Simulation summary

LiAuH₂ (R-3m) by PET-OMAD-S (machine-learned potential) → lowest zone-center optical phonon frequency (negative if imaginary) 230.0 1/cm
Ba₆Se₃S₂ (C2) by HSE06 (remark: doubtful: it includes the strain energy of another functional's geometry) → E_mix (ref. Ba₆S₅ and Ba₆Se₅, both C2/m) 4.353 meV per atom
CuI₃ (P-1), neutral oxygen interstitial (Oᵢ), 32-atom cell by r²SCAN+D3(BJ)-ATM → density of electronic states g(E) within roughly 0.4 eV on either side of the Fermi level 0.501 states/eV per atom
(100) TiVO₄ surface (Pmma), 5.7 Å film by GGA-PBEsol → E_vac − E_F 4.6 eV
Cu₂C₂N₂SeS (Cm) by r²SCAN → formation enthalpy 0.1 eV per atom
(010) Cu₂CdSiSe₃Te surface (Cm), 12.3 Å film by PET-OMat-S (machine-learned potential) → γ_surf 0.4 J m⁻²
Pt7Cu (Fm-3m), Rh substituting for Cu, 1 in 4 by r²SCAN (remark: doubtful) → density of electronic states g(E) within roughly 0.4 eV on either side of the Fermi level 1.260 states/eV per atom
(10-11) Co₂PdNi₂ surface (R-3m), 6.6 Å film by r²SCAN+rVV10 → E_vac − E_F 4.7 eV
SrMg₂Rh (R3m), neutral missing rhodium atom (v_Rh), 32-atom cell, from the pure elements by HSE06 (remark: doubtful: it includes the strain energy of another functional's geometry) → defect formation energy 1.5 eV
MgScNi, (001) surface slab, about 8 Å thick (on the ordered crystal's own axes) by GGA-PBEsol → E_vac − E_F 3.7 eV
(100) Au₄Cu₄In surface (I4/m), 12.1 Å film by GGA-PBEsol → γ_surf 1.3 J m⁻²
TaNiSi (R-3m), (11-20) surface, 5.8 Å film by r²SCAN → γ_surf 2.2 J m⁻²
(11-20) Zr₄C₃P surface (R-3m), 5.1 Å film by r²SCAN+SOC → E_vac − E_F 3.6 eV
Ba2PtCu (R3m) by GGA-PBEsol (remark: doubtful) → mean Fermi velocity ⟨v_F⟩ 3.034 10⁵ m/s
Pb₇S₅Se₂ (I4/mmm), neutral lead antisite on the selenium site (Pb_Se), 28-atom cell by HSE06 → computed energy separation between the highest filled and lowest empty states 0.000 eV
CaAu₂Al (Pnma) by r²SCAN → average volume per atom 20 A^3/atom
CrTe₂I (C2/m) by MACE-MPA-0+D3(BJ) (machine-learned potential) (remark: doubtful: it relaxed to a cell whose proportions differ from the given one's by over 8%) → Voigt–Reuss–Hill shear modulus 14.61 GPa, VRH Young's modulus 36.45 GPa, VRH Poisson's ratio 0.247
Zr₃IrCoNiAl₃ (P3) by GGA-PBEsol → density of electronic states g(E) within roughly 0.4 eV on either side of the Fermi level 0.552 states/eV per atom
YSi₃ (I4/mmm), substitutional titanium on the yttrium site (Ti_Y) (site 2 of 2), 25% Ti by mBEEF → density of electronic states g(E) within roughly 0.4 eV on either side of the Fermi level 0.427 states/eV per atom
(100) LaCuGa₃ surface (I4mm), 4.2 Å film by GGA-PBEsol → computed electronic band gap 0.0 eV; vs lab value: bulk LaCuGa3 (I4mm): band gap 0 eV (a metal, no gap)
Hf₃Te₂ (I4/mmm), substitutional cobalt on the hafnium site (Co_Hf) (10-fold site), 1 in 15 by r²SCAN → density of electronic states g(E) within roughly 0.4 eV on either side of the Fermi level 0.438 states/eV per atom, degree of spin polarisation around E_F 3.18 %, total spin moment per cell 2.26 μ_B, largest local spin magnetic moment μ_spin 1.934 μ_B
FrY2F7 (Cmmm), neutral F vacancy (site 2 of 3), 30-atom cell by GGA-PBEsol → mean outward displacement of first-shell atoms from the defect site -0.003 Å, maximum host-atom displacement 0.026 Å
A15 Nb3Pt (Pm-3n), Pb substituting for Nb, 8.33% Pb by r²SCAN → density of electronic states g(E) within roughly 0.4 eV on either side of the Fermi level 0.823 states/eV per atom
Hf₆CuTe₂ (P-62m) by MACE-MPA-0 (machine-learned potential) → formation enthalpy -0.3 eV per atom